Computed values

* Sn3GeO8 (Cmmm): GGA-PBEsol (remark: without LO-TO splitting) ω_max(Γ) 755 cm⁻¹
* La2InAl (P4/mmm): r²SCAN (remark: without LO-TO splitting) ω_max(Γ) 197 cm⁻¹
* Ru2MoW3 (Cmmm): GGA-PBEsol (remark: without LO-TO splitting) ω_max(Γ) 250 cm⁻¹
* SnRhSc2 (P4/mmm): GGA-PBEsol (remark: without LO-TO splitting) ω_max(Γ) 250 cm⁻¹
* LaOBr (P4/nmm): MACE-MPA-0 (machine-learned potential) (remark: without LO-TO splitting) ω_max(Γ) 420 cm⁻¹
* laitakarite (Bi4Se3) (R-3m): GFN1-xTB (tight binding) (remark: without LO-TO splitting) ω_max(Γ) 190 cm⁻¹
* ZnHgSSe (P3m1), +3% biaxial strain in the (0001) plane: GGA-PBEsol (remark: without LO-TO splitting) ω_max(Γ) 263 cm⁻¹
* BaCu3O4 (Cmmm), +3% biaxial strain in the (010) plane: r²SCAN (remark: without LO-TO splitting) ω_max(Γ) 572 cm⁻¹
* In4P3Sb (Amm2), +1.5% biaxial strain in the (100) plane: r²SCAN (remark: without LO-TO splitting) ω_max(Γ) 298 cm⁻¹
* MgLaCu2Zn2 (P-3m1), on the lattice of MgLaAu2Zn2: HSE (remark: without LO-TO splitting) ω_max(Γ) 199 cm⁻¹
* Sc4Se3STe2 (C2), +2% biaxial strain in the (010) plane, other dimensions held: GGA-PBEsol (remark: without LO-TO splitting) ω_max(Γ) 282 cm⁻¹
* Ag3Pd (I4/mmm): MACE-MPA-0 (machine-learned potential) (remark: without LO-TO splitting) ω_max(Γ) 163 cm⁻¹
* InAuPd4 (C2/m), at 9 GPa: r²SCAN (remark: without LO-TO splitting) ω_max(Γ) 218 cm⁻¹
* HfSn2Se6 (R-3), +3.6% uniaxial strain along [11-20]: rVV10 (remark: without LO-TO splitting) ω_max(Γ) 202 cm⁻¹
* roquesite (InCuS2), -3% biaxial strain in the (100) plane, other dimensions held: PET-MAD-S 1.6 (machine-learned potential) (remark: without LO-TO splitting) ω_max(Γ) 347 cm⁻¹ [experimental value: unstrained InCuS2 (I-42d): highest zone-centre phonon = 328 cm⁻¹ (infrared spectroscopy)]
* Be7MgS5Se3 (P3m1): GGA-PBEsol (remark: without LO-TO splitting) ω_max(Γ) 634 cm⁻¹
* In3PtLa (I4mm), -2% biaxial strain in the (001) plane: GGA-PBEsol (remark: without LO-TO splitting) ω_max(Γ) 192 cm⁻¹
* Bi2MgSrRb2 (P-4m2), on the lattice of Cs2SrMgBi2: AM05 (remark: without LO-TO splitting) ω_max(Γ) 169 cm⁻¹
* CuPtCaSi2 (I-4m2): PET-OMat-S (machine-learned potential) (remark: without LO-TO splitting) ω_max(Γ) 392 cm⁻¹
* C49 HfGe2: HSE (remark: without LO-TO splitting) ω_max(Γ) 244 cm⁻¹
* Ag5Ca (F-43m): HSE (remark: without LO-TO splitting) ω_max(Γ) 223 cm⁻¹
* V3NbPt4 (I4/mmm): HSEsol (remark: without LO-TO splitting) ω_max(Γ) 269 cm⁻¹
* YLaCN2O2 (P3m1), at 10 GPa: HSE (remark: without LO-TO splitting) ω_max(Γ) 2211 cm⁻¹
* CuTa (P4/nmm): GGA-PBEsol (remark: without LO-TO splitting) ω_max(Γ) 205 cm⁻¹